With PBEsol, we obtain for chalcopyrite AlAgS$_{2}$ in I-42d (+1% (100) biaxial strain) a strain energy of 0.773 meV/atom and a direction-averaged in-plane stress σ$_{ip}$ (positive for tension) of 0.659 GPa.

Calculations on CaIrO3-type Al$_{2}$O$_{3}$ (under an applied pressure of 3 GPa) with GLLB-SC yield a harmonic average of the effective mass of holes over crystal directions of 1.169 m_0.

With HSE06, we obtain for MgMoO4 in C2/c a calculated E$_{g}$ (direct) of 4.152 eV. As measured, MgMoO4 (C2/m) has a band gap of 4.97 eV (single crystal, optical absorption edge).

Calculations on monoclinic InTi$_{2}$BaO$_{6}$ in Cm with PBEsol yield a magnetization M of 0.10 Bohr magnetons per atom.

Calculations on monoclinic CCl$_{3}$F$_{3}$Si in C2/m (under an applied pressure of 1.5 GPa) with r2SCAN+D3(BJ) (remark: without LO-TO splitting) yield an ω$_{max}$(Γ) of 1208 cm^-1.

Calculations on SrMnIn3 in Pm-3m with HSE06 yield a magnetization M of 0.00 Bohr magnetons per atom.

With SCAN, we obtain for NiTiGe half-Heusler (under uniaxial strain of +1.6% in the [111] direction) a harmonic average of the effective mass of holes over crystal directions of 0.801 m_0, a strain energy of 2.836 meV/atom and a longitudinal stress in uniaxial tension (+) or compression (−) of 4.104 GPa.

Calculations on rhombohedral AlCu$_{4}$Ni$_{2}$ in R3m (-1.6% (0001) biaxial strain) with EAM (force field) yield an average volume per atom of 11.8 Å3/atom.

Calculations on FeBiO in R-3m with SevenNet-0 (machine-learned potential) (remark: without LO-TO splitting) yield an ω$_{max}$(Γ) of 371 cm^-1.

Calculations on hexagonal Ga$_{2}$Ti$_{3}$Zr$_{3}$ in P-6m2 with MACE-MPA-0 (machine-learned potential) yield a shear modulus (VRH average) of 25.08 GPa, an isotropic Young's modulus in the Voigt–Reuss–Hill (VRH) scheme of 70.33 GPa, an elastic constant C$_{11}$ of 148.1 GPa, an elastic constant C$_{12}$ of 136.7 GPa, an elastic constant C$_{13}$ of 77.86 GPa and an elastic constant C$_{33}$ of 195.6 GPa.

With SOGGA, we obtain for monoclinic Au$_{2}$Pd$_{6}$Mo in C2/m a density of states within about 0.2 eV of the Fermi energy of 0.976 states/eV per atom.

With TM, we obtain for tetragonal ScIrBa$_{2}$O$_{6}$ in P4/mmm (P4/mmm-ordered, unlike-pair fraction 67%) (remark: doubtful: the run may have ended in a false, metastable or unconverged electronic or spin state) a magnetization M of 0.00 Bohr magnetons per atom.

With optB88-vdW, we obtain for β-NiAs$_{2}$ (+0.75% (001) biaxial strain) a calculated VBM–CBM gap of 0.00 eV. When unstrained NiAs2 (β, rammelsbergite, marcasite type, Pnnm) is measured, the band gap is 0.05 eV (ceramic, thermal gap, approximate, from data at 400-500 K, resistivity vs temperature).

With MACE-MPA-0 (machine-learned potential), we obtain for orthorhombic NaP$_{3}$O$_{4}$Br$_{2}$ in Amm2 (remark: without LO-TO splitting) an ω$_{max}$(Γ) of 582 cm^-1.

Calculations on Mn2Fe3Pt2Ni3 in P4/mmm with PET-OMat-S (machine-learned potential) (remark: not the ground state) yield an elastic constant C$_{44}$ of 98.73 GPa, a VRH Poisson's ratio of 0.322, a longitudinal wave speed c$_{L}$ in a polycrystal of 4.917 km/s, a transverse elastic wave velocity in the polycrystal of 2.519 km/s and a Debye temperature Θ$_{D}$ from the average sound velocity of 359.3 K.

Calculations on orthorhombic AlAg$_{2}$SbSe$_{4}$ in Cmme with PBEsol yield an E$_{f}$ of -0.29 eV per atom.

With r2SCAN+rVV10, we obtain for cubic CoRb$_{2}$F$_{6}$ in Fm-3m (under uniaxial strain of -3.6% in the [001] direction) an average volume per atom of 16.1 Å3/atom. Experiment gives unstrained CoRb2F6 (Fm-3m) a volume of 16.82 Å³/atom (diffraction).

Calculations on NiTi in P-3 (-1% uniaxial strain along [0001]) with HSE06 (remark: doubtful: the cell may not be fully relaxed) yield a density of states within about 0.4 eV of the Fermi energy of 0.696 states/eV per atom, a strain energy of 0.406 meV/atom and a longitudinal stress in uniaxial tension (+) or compression (−) of -0.974 GPa.

Calculations on Gd3SnC in Pm-3m (on the lattice of Gd3SnO) with PBEsol yield a magnetization M of 4.27 Bohr magnetons per atom.

With WC, we obtain for tetragonal NiCoFe$_{2}$ in I4/mmm (remark: doubtful: it includes the strain energy of another functional's geometry) an E$_{f}$ of 0.01 eV per atom.

With r2SCAN, we obtain for hexagonal TiSe in P-6m2 (fixed ZrSe cell) a compression modulus of 54 GPa.

Calculations on orthorhombic BiSnAg$_{2}$Te$_{4}$ in Imma (Imma-ordered, unlike-pair fraction 62%) with PET-MAD-S 1.6 (machine-learned potential) yield a highest zone-center phonon frequency of the computed cell of 145.2 cm^-1 and a configurational energy (P2/m ordering taken as zero) of 55.30 meV/atom.

Calculations on rhombohedral GaCuSi$_{2}$O$_{6}$ in R3 with PBEsol yield a calculated E$_{g}$ (direct) of 0.613 eV.

With r2SCAN, we obtain for tetragonal Rh$_{3}$Ti$_{5}$ in P4/mmm an average volume per atom of 15.2 Å3/atom.